Computed values

Calculations on anatase (TiO2) with mBEEF yield a volume of 11.4 Å³/atom. As measured, it has a volume of 11.17 Å³/atom (diffraction).
Calculations on La4GeP2Se (Imma, orthorhombic) with PET-OMat-S (machine-learned potential) yield a volume of 28.6 Å³/atom.
With SevenNet-l3i5 (machine-learned potential), we obtain for Np (P4/nmm, tetragonal) (+1.2% biaxial strain in the (001) plane) a volume of 18.5 Å³/atom. Measurements on unstrained Np (Pnma) find a volume of 19.22 Å³/atom (diffraction).
Calculations on SrAg4 (I4/mmm, tetragonal) (-0.8% biaxial strain in the (100) plane) with r²SCAN yield a volume of 23.2 Å³/atom.
With GGA-PBEsol, we obtain for Sc5Ag4Al (P4/mmm) (+0.75% biaxial strain in the (100) plane) a volume of 19.4 Å³/atom.
Calculations on GaIn3AlN5 (R3m, rhombohedral) with GGA-PBEsol yield a volume of 13.6 Å³/atom.
Calculations on Bi3Se4 (R-3m) (-2% biaxial strain in the (0001) plane) with DFT-LDA yield a volume of 27.3 Å³/atom. Measurements on unstrained Bi3Se4 (R-3m) find a volume of 29.67 Å³/atom (diffraction).
With Stillinger-Weber (force field), we obtain for zinc-blende CdS (F-43m) (+2% uniaxial strain along [110]) a volume of 25.1 Å³/atom. Experiment gives unstrained CdS (F-43m) a volume of 24.81 Å³/atom (diffraction).
With GGA-PBEsol, we obtain for ordered Zr0.5Ti0.5S2 (C2/m, monoclinic) a volume of 21.1 Å³/atom.
Calculations on VAu (P4/mmm, tetragonal) (+1.5% uniaxial strain along [001]) with OFR2 yield a volume of 15.0 Å³/atom.
Calculations on YNiAl2 (Cmcm, orthorhombic) with GGA-PBEsol yield a volume of 17.4 Å³/atom.
With GGA-PBEsol, we obtain for Nb2V2C3 (C2/m, monoclinic) a volume of 11.2 Å³/atom.
Calculations on Cd4S2SeTe (P-4m2) with revTPSS yield a volume of 28.8 Å³/atom.
Calculations on Ga2F3 (C2/m, monoclinic) (at 4 GPa) with HSE yield a volume of 13.7 Å³/atom.
Calculations on CoNi2Ga (P4/mmm) (-3% biaxial strain in the (001) plane) with TM yield a volume of 10.9 Å³/atom.
Calculations on RuGa2 (P4/mmm, tetragonal) with PET-MAD-S 1.6 (machine-learned potential) yield a volume of 16.8 Å³/atom.